Calculated properties

Compound	Symmetry	experiment	Method	Remark	Result
hexagonal Sr₆GaGe	P6̄, No. 174	-	linear response in PBEsol	-	electron-phonon coupling constant 0.19
cubic K₂LiYF₆	Fm3̄m, No. 225	-	HSE	-	high-frequency dielectric constant 2.00; frequency of the lowest Γ-point optical mode -59 1/cm; highest zone-centre phonon wavenumber with the longitudinal-optical (LO) correction 505 1/cm
Be3PdS4	P42/mmc	-	r²SCAN	-	magnetization M 0.0 Bohr magnetons per atom
Zr4Ni4Pb3Bi	P-43m	-	r²SCAN	-	formation enthalpy -0.5 eV atom⁻¹
monoclinic BiC₂O₃	C2/m, No. 12	-	derived from perturbation theory for the dielectric response (r2SCAN)	-	in-plane birefringence 0.010
triclinic NaLaO(OH)₂	P1̄, No. 2	-	HSE	without LO-TO splitting	maximum zone-center phonon frequency (no LO-TO splitting) 3777 1/cm
zinc-blende BP	F-43m	volume = 11.68 Å³/atom (diffraction)	r2SCAN+rVV10	-	cell volume per atom 12 Å³/atom
tetragonal barium tetrafluoroborate	I4/m, No. 87	-	HSE	-	calculated bandgap 10.1 eV
La2ZnGaI	P-6m2	-	r²SCAN	-	formation enthalpy -1.0 eV atom⁻¹
trigonal BaSn₂	P3̄m1, No. 164	volume = 34.65 Å³/atom (293 K, diffraction)	r²SCAN	-	cell volume per atom 36 Å³/atom
Heusler LiNi2Ge	Fm-3m	-	r²SCAN	-	mean absorption cross section per unit volume of a small sphere in water at wavelengths from 700 to 1350 nm 7.8 μm² per μm³; mean absorption cross section per unit volume of a small sphere in water at wavelengths from 400 to 700 nm 25.2 μm² per μm³
rhombohedral thallium bismuth telluride	R3̄m, No. 166	-	r²SCAN	-	high-frequency dielectric constant 23.08
orthorhombic cadmium diphosphide	Pna2₁, No. 33	-	r2SCAN+rVV10	-	magnetization M 0.0 Bohr magnetons per atom
sulvanite copper niobium selenide	-	-	r2SCAN, of the electrons alone, at long wavelengths	-	optical birefringence 0.000; refractive index (RI) 2.682
In2TeSe2	I41md	-	HSE	-	calculated smallest direct gap 2.20 eV
NaCdP	P63mc	-	r2SCAN+rVV10	-	calculated bandgap 0.6 eV